Simulation summary

We ran HSE06 on O₆PdY₂Zn (R3̄, no. 148) and found that its volume is 11.8 Å³/atom.
When HgMgS₂ (P3m1, no. 156) (+2.25% uniaxial strain along [1-100]) is calculated with PET-OMAD-S (machine-learned potential), the volume is 24.0 Å³/atom.
We ran HSE06 on B3 zinc(II) oxide (+1.2% uniaxial strain along [001]) (remark: without LO-TO splitting) and found that its highest zone-center phonon is 392 cm-1. In experiments on unstrained ZnO (P63mc), the highest zone-centre phonon is 551.7 cm⁻¹ (single crystal, 10 K, inelastic neutron scattering).
We ran mBEEF on MnRu₃Sn₈ (P422, no. 89) and found that its magnetic moment is 0.34 μB/atom.
We ran PBEsol on Zr8FeNi3 (P422) and found that its volume is 17.7 Å³/atom.
We ran HSE06 on Pt₃Sr₂Zn (R3̄m, no. 166) and found that its theoretical band gap is 0.00 eV.
We ran r²SCAN on Hf₄InMgNb₄ (Cmmm, no. 65) and found that its volume is 20.3 Å³/atom.
We ran r²SCAN on Pb₅Se₄Te (R3̄m, no. 166) and found that its lattice constant a is 4.419 Å, its lattice constant c is 54.09 Å, its density is 8.058 g/cm³ and its mean distance to the nearest neighbour is 3.110 Å.
We ran HSE06 on AlGa₃N₄ (P4̄3m, no. 215) (+0.8% uniaxial strain along [001]) and found that its theoretical smallest direct gap is 3.603 eV. Measurements on AlGa3N4 (alloy, P63mc) find a band gap of 3.95 eV (film, 106 nm, 300 K, spectroscopic ellipsometry).
When As₂In₆P₃Sb (Cm, no. 8) is calculated with PBEsol+D3(BJ) (remark: doubtful: it includes the strain energy of another functional's geometry), the formation energy is -0.09 eV/atom.
When CuMo₂Pt (Pmm2, no. 25) is calculated with SevenNet-0 (machine-learned potential) (remark: without LO-TO splitting), the highest zone-center phonon is 198 cm-1.
We ran r²SCAN+D4 on CdO₈S₂Sr (R3̄, no. 148) (remark: doubtful) and found that its hole mass (harmonic mean over directions) is 3.035 m_e.
We ran r²SCAN on Ga4NAs2Sb (I-4) and found that its lowest optical phonon at the zone centre (negative if imaginary) is 83.04 cm⁻¹.
We ran HSE06 on CdPbSe₃Sn (P3m1, no. 156) and found that its bulk modulus is 56 GPa.
When BaCuGa (P4/nmm) is calculated with MACE-MPA-0 (machine-learned potential), the formation energy is -0.26 eV/atom.
We ran r²SCAN on BaCsIO₆Sr (R3, no. 146) (remark: doubtful) and found that its lowest optical phonon at the zone centre (negative if imaginary) is 33.50 cm⁻¹, its mean electronic relative permittivity is 3.111, its long-wavelength refractive index (mean over directions) is 1.764 and its birefringence (extraordinary less ordinary index) is -0.061.
We ran PBEsol on AlC₃NSn₃ (Pm, no. 6) (remark: without LO-TO splitting) and found that its highest zone-center phonon is 695 cm-1.
We ran HSE06 on SrTa2S5O (Cm) (-1% uniaxial strain along [001]) and found that its theoretical band gap is 2.11 eV.
We ran PET-MAD-S 1.6 (machine-learned potential) on Cd₂Hg₂Se₅Zn (Cm, no. 8) and found that its bulk modulus is 50 GPa.
When BiLiO₆Sc₂ (R3, no. 146) is calculated with r²SCAN, the mean electronic relative permittivity is 4.535, the long-wavelength refractive index (mean over directions) is 2.130 and the birefringence (extraordinary less ordinary index) is -0.069.
When Al₄AsNPSb (I4̄, no. 82) is calculated with PBEsol, the elastic constant C13 is 71.97 GPa, the elastic constant C33 is 119.2 GPa, the elastic constant C44 is 63.84 GPa, the Poisson's ratio (Hill average) is 0.283, the longitudinal speed of sound in a polycrystal is 6.369 km/s and the transverse speed of sound in a polycrystal is 3.504 km/s.
We ran PBEsol+D3 on BeHgTe₃Zn (Imm2, no. 44) and found that its formation energy is -0.23 eV/atom.
When Au₂TaTi₃ (Amm2, no. 38) is calculated with MS-PBEl, the formation energy is -0.33 eV/atom.
We ran HSE06 on Ba₂S₂SrTe (Cm, no. 8) and found that its volume is 34.5 Å³/atom.
When Ca₂O₆PbW (C2/m, no. 12) is calculated with PBEsol, the electron effective mass is 0.46 m_e.
We ran PBEsol on YGeS (P4/nmm) and found that its elastic constant C33 is 152.3 GPa, its elastic constant C44 is 38.92 GPa, its Drude plasma energy (mean over directions) is 5.588 eV, its Drude plasma energy (in the basal plane) is 6.771 eV, its Drude plasma energy (along c) is 1.408 eV and its resistivity times mean free path, ρλ (mean over directions) is 15.51 10⁻¹⁶ Ω m².
We ran LDA on NiCuTe (F-43m) (at 20 GPa) and found that its theoretical band gap is 0.00 eV.
We ran SevenNet-0 (machine-learned potential) on Zn3Al (C2/m) and found that its volume is 15.5 Å³/atom.
We ran HSE06 on Hg2Zn4TeSSe4 (C2) and found that its density is 6.188 g/cm³, its mean distance to the nearest neighbour is 2.484 Å, its lattice constant a is 5.863 Å, its lattice constant b is 17.77 Å, its lattice constant c is 5.862 Å and its β of the conventional cell is 90.19 °.
We ran PET-OMat-S (machine-learned potential) on SrCaTi2N4 (P4mm) (remark: without LO-TO splitting) and found that its highest zone-center phonon is 814 cm-1.
We ran MACE-MPA-0+D3(BJ) (machine-learned potential) on AsBiCa₂K₂ (P4mm, no. 99) and found that its bulk modulus is 27 GPa.
When BCTi (P6₃/mmc, no. 194) (on the lattice of ScBC) is calculated with HSE06, the density of states within about 0.2 eV of the Fermi level is 0.451 states/eV per atom.